Benchmark for Eu3Ni4Ga4 (I-43m)

Lattice constant a. Calculations give 7.524 Å with PBE+U. Experiment gives 7.505 Å (diffraction) and 7.501 Å (Na3Pt4Ge4 type).

Volume. Calculations give 19.36 Å³/atom with PBE+U, 18.51 Å³/atom with r2SCAN and 18.97 Å³/atom with PBE. Measurements give 19.21 Å³/atom (diffraction).